Computed values

[r2SCAN+rVV10] rhombohedral Sn3Se2Br2 [R-3m, #166] (remark: without LO-TO splitting): top optical phonon = 169 cm⁻¹
[r2SCAN+rVV10] triclinic Si2B2O7 [P1, #1] (remark: without LO-TO splitting): top optical phonon = 1399 cm⁻¹
[DFT (r2SCAN)] corundum-type In2O3 [R-3c] (remark: without LO-TO splitting): top optical phonon = 611 cm⁻¹ [measured: highest zone-centre phonon = 590 cm⁻¹ (the highest Raman-active mode, of Eg symmetry, at room temperature, by Raman scattering, on a powder)]
[DFT (r2SCAN)] rhombohedral Cd2SbSe2I3 [R3m, #160] (remark: without LO-TO splitting): top optical phonon = 188 cm⁻¹
[r2SCAN+rVV10] GeICl [Pnma] (remark: without LO-TO splitting): top optical phonon = 298 cm⁻¹
[hybrid DFT (HSE06)] hexagonal RbNbO2 [P63/mmc, #194] (remark: without LO-TO splitting): top optical phonon = 669 cm⁻¹
[DFT (r2SCAN)] hexagonal NaSnF3 [P63mc, #186] (remark: without LO-TO splitting): top optical phonon = 484 cm⁻¹
[DFT (r2SCAN)] trigonal NaLi3(SO4)2 [P3, #143] (remark: without LO-TO splitting): top optical phonon = 1213 cm⁻¹
[DFT (r2SCAN)] rhombohedral CsGeCl3 [R3m] (remark: without LO-TO splitting): top optical phonon = 246 cm⁻¹ [measured: highest zone-centre phonon = 237 cm⁻¹ (powder, unpolarised Raman)]
[r2SCAN+rVV10] orthorhombic Cs2SnP2 [Ibam, #72] (remark: without LO-TO splitting): top optical phonon = 333 cm⁻¹
[DFT (r2SCAN)] hexagonal K2Th2P3F [P-6m2, #187] (remark: without LO-TO splitting): top optical phonon = 294 cm⁻¹
[DFT (r2SCAN)] tetragonal MgB2C2 [I4/mcm, #140] (remark: without LO-TO splitting): top optical phonon = 1389 cm⁻¹